First-principles data

crystal  space group  system  functional  remark  result  experiment
MgTiN2  R-3m  -  an optimally tuned hybrid  -  computed band gap 1.1 eV  -
LiTi4N5  I4/m  -  r2SCAN  -  modulus of elasticity in shear 201 GPa; Young's modulus 480 GPa  -
Hf4N5  I4/m  F_i defect  r2SCAN  -  binding energy for single-F insertion 1.30 eV; volume occupied by a single inserted F atom 11.3 Å3; total magnetic moment of the cell with one extra F atom relative to the pristine cell 0.00 μ_B  -
In8SbAs7  F-43m  (110) surface  the study of adsorption in HSE06 (starting from r²SCAN's structures)  on one of two sides that nearly tie  hybrid-DFT (HSE06) adsorption energy for *O 1.41 eV; hybrid-DFT (HSE06) adsorption energy for *S 0.26 eV; E_ads(O) − E_ads(S) (HSE06) 1.15 eV  -
Sc5GeTe4  I4/m  -  r²SCAN+rVV10  -  bulk modulus B_0 68 GPa  -
Hf27BC26  Fm-3m  spin polarization neglected  r2SCAN  -  ΔH_f -1.1 eV per atom  -
Mg2CdS3  Cmc2_1  -  the study of doping limits (r²SCAN, against HSE06's band edges)  -  p-type pinning level E_pin − E_VBM 0.32 eV; E_C − E_F at the n-type doping limit -0.17 eV; higher of the two doping limits, each measured into the gap from its band edge 0.32 eV  -
Cs2SiF6  Fm-3m  -  r²SCAN+rVV10  -  conduction-band density of states effective mass 0.52 mₑ; smallest vertical gap to the next band up among states near the conduction band edge 1.23 eV; lightest principal electron mass 0.53 mₑ; maximum directional electron effective mass 0.53 mₑ; abs(E_c↑ − E_c↓) 0.00 eV; energy of the next band above the CBM at the same k-point, relative to the CBM 1.30 eV  -
Ca2Sb2S5  P2_1/c  -  r²SCAN+rVV10  -  volume 25 Å³ per atom  volume 25.33 Å³/atom (diffraction)
LaBi3Te6  P21/m  -  r2SCAN  -  minimum site-exchange energy of two unlike atoms 0.48 eV  -
SrLaNi8B2  P6/mmm  Ga_i defect  r2SCAN  with one Ni atom pushed out of its site  volume occupied by a single inserted Ga atom 18.9 Å3  -
CaHg3Sn  Pm-3m  -  r2SCAN  -  ΔH_f -0.3 eV per atom  -
As5Se8(1 1 0)  F-43m  -  r²SCAN+rVV10  -  workfunction 4.9 eV  -
Sr8BeMn3Ge8O4S24  I-4  -  HSE06  -  computed band gap 3.4 eV  -
Ti3Pd  P4/mmm  -  r2SCAN  -  mass density 6.34 g cm⁻³; energy above the convex hull of competing phases 76 meV/atom; energy of cohesion 4.80 eV per atom; electronic DOS g(E_F) 1.06 per eV per atom  -
BaMg2O3  Cmc2_1  -  HSE06  -  volume 15 Å³ per atom  -
SmCuAl  P-62m  -  r2SCAN  -  ΔH_f -0.5 eV per atom  -
Ti8Sb(2-1-13)  R-3  -  r2SCAN  -  surface energy γ 1.7 J m⁻²  -
fcc Sc(1 0 0)  -  -  r²SCAN+rVV10  -  surface energy γ 1.3 J m⁻²  -
LiH2SeI  Pmma  -  r²SCAN+D4  -  volume 21 Å³ per atom  -
YCuW2O8  P2/c  -  r2SCAN  -  magnetic moment per atom 0.0 Bohr magnetons per atom  -
ZrTeS  P2_1/m  -  r²SCAN+rVV10  -  bulk modulus B_0 27 GPa  -
GdZrCu4Si4  P4/mmm  N_i defect  r2SCAN  -  binding energy for single-N insertion 0.12 eV; volume occupied by a single inserted N atom 8.0 Å3; total magnetic moment of the cell with one extra N atom relative to the pristine cell 0.00 μ_B  -
rhombohedral Al4C3  R-3m  neutral C vacancy  r²SCAN+rVV10 with the RPA's correction  -  vacancy formation energy for the most electronegative species with RPA correction 3.41 eV  -